Simulation summary

Task: estimate the LDA result for tetragonal Al1 In6 Zr1 (P4/mmm, tetragonal) (at the lattice parameters of MgZrIn<sub>6</sub>).
Answer: calculated E<sub>g</sub> 0.00 eV

Task: estimate the B1WC result for orthorhombic Cd2 Hg1 Te4 Zn1 (Pmm2, orthorhombic).
Answer: calculated E<sub>g</sub> 1.22 eV

Task: estimate the HSE06 result for cubic Ag1 Al1 Ir1 Nb1 (F-43m, cubic) (remark: doubtful).
Answer: calculated E<sub>g</sub> 0.47 eV

Measurements on SrNbNO2 (alloy, I4/mcm) find a band gap of 1.9 eV (optical absorption edge).
Q: What does HSE06 give for SrNbNO2 (P4mm)?
A: The calculated E<sub>g</sub> is 3.00 eV.